First-principles data

[PBE] UPtGe [Pnma, #62]: average volume per atom = 19.6 Å3/atom; vs experimental value: UPtGe (Imm2): volume = 19.36 Å³/atom (diffraction)
[PBE] LaNiAs [P-6m2, #187]: average volume per atom = 20.8 Å3/atom
[r2SCAN] Ti2CrC3 [P-3m1]: average volume per atom = 9.6 Å3/atom
[r²SCAN+D4] AlNbCl8 [Pmmn]: average volume per atom = 27.8 Å3/atom
[r²SCAN+D4] Cl₂O₄ (dichlorine tetroxide) [P2₁/m, #11]: average volume per atom = 17.6 Å3/atom
[r²SCAN+rVV10] HgCl (mercurous chloride) [P2₁/c, #14]: average volume per atom = 26.0 Å3/atom; vs experimental value: HgCl (I4/mmm): volume = 27.35 Å³/atom (diffraction)
[HSE06] K₃P₁₁ [Pbcn, #60]: average volume per atom = 28.6 Å3/atom; vs experimental value: volume = 26.83 Å³/atom (diffraction)
[r²SCAN+rVV10] elpasolite Cs2NaYBr6 [Fm-3m]: average volume per atom = 35.2 Å3/atom; vs experimental value: volume = 36.12 Å³/atom (diffraction)
[PBEsol] KCuS [Pnma, #62]: average volume per atom = 28.7 Å3/atom
[r²SCAN+rVV10] half-Heusler yttrium platinum antimonide: average volume per atom = 23.5 Å3/atom; vs experimental value: volume = 23.05 Å³/atom (diffraction)
[r²SCAN+U] CsMoF₃ [P4/mmm, #123]: average volume per atom = 19.2 Å3/atom
[PBE] Mg₅(BO₃)₂I₄ [P2, #3]: average volume per atom = 25.9 Å3/atom
[r2SCAN] USc₂P [P2₁/c, #14]: average volume per atom = 21.9 Å3/atom
[r2SCAN] AsF₅ (arsenic pentafluoride) [P6₃/mmc, #194]: average volume per atom = 14.8 Å3/atom; vs experimental value: volume = 15.42 Å³/atom (diffraction)
[r²SCAN+rVV10] Cs₂C₇N₁₀ [P1, #1]: average volume per atom = 14.6 Å3/atom
[PBE] K2LiGaP2 [Ibam]: average volume per atom = 23.7 Å3/atom